At the r2SCAN+rVV10 level, CsCu2Sc3Te6 [C2/m, monoclinic] (remark: without LO-TO splitting) shows a highest zone-center phonon of 256 cm-1.
According to r2SCAN+rVV10, ZnAu2SiTe4 [I-42m, tetragonal] (remark: has imaginary modes; without LO-TO splitting) has a highest zone-center phonon of 332 cm-1.
At the r2SCAN+rVV10 level, hexagonal CsCdBr3 (remark: without LO-TO splitting) shows a highest zone-center phonon of 187 cm-1.
At the r2SCAN+U level, Ba7Mn(BO3)6 [R-3, rhombohedral] (remark: without LO-TO splitting) shows a highest zone-center phonon of 1311 cm-1.
According to DFT-r2SCAN, LiPbP3O9 [P-1, triclinic] (remark: without LO-TO splitting) has a highest zone-center phonon of 1288 cm-1.
According to DFT-r2SCAN, Sb6O7(SO4)2 [Ccc2, orthorhombic] (remark: without LO-TO splitting) has a highest zone-center phonon of 1203 cm-1.
At the r2SCAN+rVV10 level, Bi2Se2S [Pnma] (remark: without LO-TO splitting) shows a highest zone-center phonon of 257 cm-1.
At the r2SCAN+U level, K2MnF6 [P63mc, hexagonal] (remark: without LO-TO splitting) shows a highest zone-center phonon of 681 cm-1.
At the DFT-r2SCAN level, Cs2GeP4O13 [P-1, triclinic] (remark: without LO-TO splitting) shows a highest zone-center phonon of 1322 cm-1.
According to r2SCAN+rVV10, SrLaCuTe2S [Cmcm, orthorhombic] (remark: without LO-TO splitting) has a highest zone-center phonon of 281 cm-1.
According to DFT-r2SCAN, CaTiGe2O7 [C2, monoclinic] (remark: without LO-TO splitting) has a highest zone-center phonon of 877 cm-1.
At the DFT-r2SCAN level, Ag3Zn2F7 [I4/mmm, tetragonal] (remark: has imaginary modes; without LO-TO splitting) shows a highest zone-center phonon of 474 cm-1.
At the DFT-r2SCAN level, Sr4Al6O12S [I-43m, cubic] (remark: without LO-TO splitting) shows a highest zone-center phonon of 930 cm-1.
According to DFT-r2SCAN, EuB4O7 [Pmn21, orthorhombic] (remark: without LO-TO splitting) has a highest zone-center phonon of 1341 cm-1.
According to DFT-r2SCAN, Y3MnGaS7 [P63, hexagonal] (remark: without LO-TO splitting) has a highest zone-center phonon of 387 cm-1.
At the DFT-r2SCAN level, KHoP4O12 [C2/c, monoclinic] (remark: without LO-TO splitting) shows a highest zone-center phonon of 1358 cm-1.
At the r2SCAN+rVV10 level, GaGeSe3 [P-31m, trigonal] (remark: without LO-TO splitting) shows a highest zone-center phonon of 322 cm-1.
According to DFT-r2SCAN, KAlF4 [P21/m] (remark: without LO-TO splitting) has a highest zone-center phonon of 697 cm-1.
At the DFT-r2SCAN level, PrZr2F11 [Ibam, orthorhombic] (remark: without LO-TO splitting) shows a highest zone-center phonon of 646 cm-1.
At the DFT-r2SCAN level, BaSm2PdO5 [P4/mbm] (remark: without LO-TO splitting) shows a highest zone-center phonon of 700 cm-1.
At the r2SCAN+rVV10 level, Cs2LiPuI6 [C2/m, monoclinic] (remark: without LO-TO splitting) shows a highest zone-center phonon of 269 cm-1.
At the r2SCAN+U level, Ba2CeSbO6 [C2/m] (remark: without LO-TO splitting) shows a highest zone-center phonon of 728 cm-1.
At the DFT-r2SCAN level, Nd3FeGaS7 [P63, hexagonal] (remark: without LO-TO splitting) shows a highest zone-center phonon of 381 cm-1.
At the r2SCAN+rVV10 level, AgCd2InSe4 [I-42m, tetragonal] (remark: without LO-TO splitting) shows a highest zone-center phonon of 209 cm-1.
At the DFT-r2SCAN level, Fe8Co [I4/mmm, tetragonal] (remark: without LO-TO splitting) shows a highest zone-center phonon of 297 cm-1.
At the r2SCAN+rVV10 level, Ba2Sr3CaTe6 [C2/m] (remark: without LO-TO splitting) shows a highest zone-center phonon of 160 cm-1.
According to r2SCAN+rVV10, PdSe2O5 [C2/c, monoclinic] (remark: without LO-TO splitting) has a highest zone-center phonon of 827 cm-1.
At the DFT-r2SCAN level, SrCaYRuO6 [Pc, monoclinic] (remark: without LO-TO splitting) shows a highest zone-center phonon of 746 cm-1.
At the DFT-r2SCAN level, G-phase Sc6Ni7Al16 (remark: without LO-TO splitting) shows a highest zone-center phonon of 391 cm-1.
According to DFT-r2SCAN, ZnSe [R3m, rhombohedral] (remark: without LO-TO splitting) has a highest zone-center phonon of 243 cm-1. In experiments on ZnSe (zinc blende, F-43m), the highest zone-centre phonon is 205 cm⁻¹ (powder, 300 K, Raman scattering).
According to r2SCAN+rVV10, Ba2HgS5 [Pnma, orthorhombic] (remark: without LO-TO splitting) has a highest zone-center phonon of 462 cm-1.
According to r2SCAN+rVV10, SrHPO3·H2O [P21/c, monoclinic] (remark: without LO-TO splitting) has a highest zone-center phonon of 3417 cm-1.